Computed values

With DFT (PBE), we obtain for C49 TiSi2 (space group Cmcm) (+1.5% biaxial strain in the (010) plane) an average DOS within approximately ±0.2 eV of the Fermi level of 0.283 states/eV per atom, a strain energy per atom of 6.428 meV/atom and an average in-plane stress (σxx + σyy)/2 (tensile > 0) of 4.808 GPa.
With DFT (PBE), we obtain for KCa4AsO3 (space group P-6m2, No. 187) a calculated band gap Eg of 1.27 eV.
With DFT (r2SCAN), we obtain for B2 TiCu (space group Pm-3m) a mean Fermi speed of 3.789 10⁵ m/s and a largest single-site spin moment (m_max) of 0.590 μB.
Calculations on AlBN2 (space group P-4m2, No. 115) with DFT (LDA) (remark: without LO-TO splitting) yield a maximum zone-center phonon frequency (no LO-TO splitting) of 952 1/cm.
Calculations on barium zirconium tin oxide (Ba2ZrSnO6) (space group P4/mmm, No. 123) (+2.4% biaxial strain in the (110) plane) with GW (G0W0 from PBE) yield a calculated band gap Eg of 4.66 eV. When unstrained BaZr0.5Sn0.5O3 (alloy, Pm-3m) is measured, the band gap is 4.2 eV (UV-vis diffuse reflectance at room temperature).
Calculations on silicon(IV) oxide (space group C2/c, No. 15) (-1.5% uniaxial strain along [001]) with DFT (PBE) yield a volume of 15.3 Å3/atom. Experiment gives unstrained SiO2 (C2/c) a volume of 17.22 Å³/atom (diffraction).
With DFT (PBE), we obtain for Co3NiSi4 (space group R3) (at 4 GPa) an average DOS within approximately ±0.2 eV of the Fermi level of 0.402 states/eV per atom.
With DFT (r2SCAN), we obtain for ordered Sn0.25Si0.25Ge0.5 (space group P-4m2, No. 115) (+2.4% uniaxial strain along [001]) a volume of 25.0 Å3/atom.
Calculations on ordered In0.5Ga0.5N (space group P3m1, No. 156) (+4.5% biaxial strain in the (0001) plane, other dimensions held) with GFN1-xTB (tight binding) yield a strain energy per atom of 32.98 meV/atom and an average in-plane stress (σxx + σyy)/2 (tensile > 0) of 7.135 GPa.
With MEAM (force field), we obtain for MnFe2 (space group C2/m) (remark: doubtful) a volume of 12.0 Å3/atom.
With DFT (PBEsol), we obtain for TaOsAgZn (space group P4mm) (at 8 GPa) an average DOS within approximately ±0.2 eV of the Fermi level of 0.512 states/eV per atom and a mean Fermi speed of 3.951 10⁵ m/s.
Calculations on lithium fluoride (-0.5% biaxial strain in the (001) plane) with PET-OMAD-S (machine-learned potential) yield a volume of 8.0 Å3/atom. In experiments on unstrained LiF (Fm-3m), the volume is 8.17 Å³/atom (diffraction).
With SevenNet-0 (machine-learned potential), we obtain for scandium silver fluoride (ScAgF4) (space group R-3m, No. 166) a lowest optical phonon frequency at Γ (imaginary shown as negative) of 69.97 1/cm.
Calculations on epsilon-indium(II) selenide (+1% biaxial strain in the (0001) plane) with PET-OMAD-S+D3(BJ) (machine-learned potential) (remark: without LO-TO splitting) yield a maximum zone-center phonon frequency (no LO-TO splitting) of 225 1/cm. Experimentally, unstrained InSe (P-6m2) has a highest zone-centre phonon of 226 cm⁻¹ (Raman scattering).
With PBE+U, we obtain for BaFe2Ge2O8 (space group P-3c1, No. 165) a magnetic moment of 0.00 μ_B/atom.
Calculations on hafnium zirconium titanium oxide (HfZrTi2O8) (space group Pmm2, No. 25) with DFT (r2SCAN) (remark: doubtful: it includes the strain energy of another functional's geometry) yield a ΔEf of -3.41 eV/atom.